[PBE+D3] Cd8S7Se (P3m1): computed minimum direct band gap = 0.897 eV
[PBE] Ba2CaTeO6 (Fm-3m): computed minimum direct band gap = 3.092 eV
[mBJ] PbTiO2S (P4mm): computed minimum direct band gap = 1.601 eV
[rSCAN] AlAs4B3 (P-43m), -1.5% isotropic strain within the (001) plane: computed minimum direct band gap = 0.942 eV
[HSE06] AlN2Sc (P4/mmm), +0.8% isotropic strain within the (100) plane: computed minimum direct band gap = 1.802 eV
[PBE] O2PbSn, 2D sheet, biaxial strain ε_∥ = +1.6%: computed minimum direct band gap = 2.396 eV
[PBE0@PBE] HfZrO4 (HZO) (P2_1), +1.2% isotropic strain within the (010) plane: computed minimum direct band gap = 6.487 eV
[LDA] CdMgS10 (C2/m): computed minimum direct band gap = 0.733 eV
[HSE06@PBE] S3Se3Sn8Te2 (Pm): computed minimum direct band gap = 0.921 eV
[PBE] BrIPb (F-43m), at 4 gigapascals: computed minimum direct band gap = 2.484 eV
[GW (G0W0@PBE)] 3C-SiC (F-43m), +3% biaxial strain in the (111) plane, other dimensions held: computed minimum direct band gap = 5.297 eV; vs experiment: unstrained SiC (3C, F-43m): smallest direct gap 6.0 eV (298 K)
[PBE] Ge5N8Si (Pm), +2.25% strain applied along the [010] axis: computed minimum direct band gap = 2.184 eV
[GFN1-xTB (tight binding)] C5PbSi4 (R3m): computed minimum direct band gap = 2.662 eV
[rSCAN] H4Li3Na (Pmmm): computed minimum direct band gap = 4.082 eV
[r²SCAN] rhombohedral cadmium titanate: computed minimum direct band gap = 3.616 eV; vs experiment: CdTiO3 (R-3): band gap 4.0 eV (film, 151.04 nm, UV-Vis transmission)
[PBEsol] BaIPPb (Pmm2) (remark: doubtful: the gap is so narrow that the bands may be crossed or inverted): computed minimum direct band gap = 0.820 eV